Formula, Space group, Case, measured, Functional, Remark, Calculated band gap [eV]
NaAgAl2S4, I-4, -, -, r2SCAN, -, 2.93
SrP2O6, "P-31m, trigonal", -, SrP2O6 (amorphous): optical gap 6.8 eV (VUV transmission edge), DSH, -, 9.61
cinnabar (HgS), -, uniaxially strained by +0.75% along [0001], unstrained HgS (P3121): band gap 2.1 eV (red form), DD-r²SCANH, -, 2.35
wurtzite CdS, P63mc, +4.5% biaxial strain in the (0001) plane, unstrained CdS (P63mc): band gap 2.4 eV (295 K), WC, -, 0.85
SrCaAl2Si2O8F2, C2, -, -, PBE0, -, 7.89
Sc2Au3Cu, "P4mm, tetragonal", -, -, optB88-vdW, -, 0.00
Re5Ga, "Cmmm, orthorhombic", "(100) in-plane biaxial strain of +3%, no out-of-plane cell relaxation", -, LAK, -, 0.00
Mn2FeIn, "F-43m, cubic", -, -, HSE06, not the ground state, 0.00
beta-cristobalite-type GeO2, "I-42d, tetragonal", under biaxial strain of +3% in the (001) plane, "unstrained GeO2 (rutile, P42/mnm): band gap 4.68 eV (10 K, optical absorption)", LDA, -, 3.70
GdVO4, "P4/nbm, tetragonal", uniaxially strained by -3% along [110], -, HSE06, -, 3.70
Rb2CuAuO4, Amm2, -, -, HSE06, -, 2.43
beta-V2O5, -, -, "V2O5 (orthorhombic, Pmmn): optical gap 2.2 eV (single crystal, optical absorption edge)", r²SCAN+D3(BJ), -, 1.81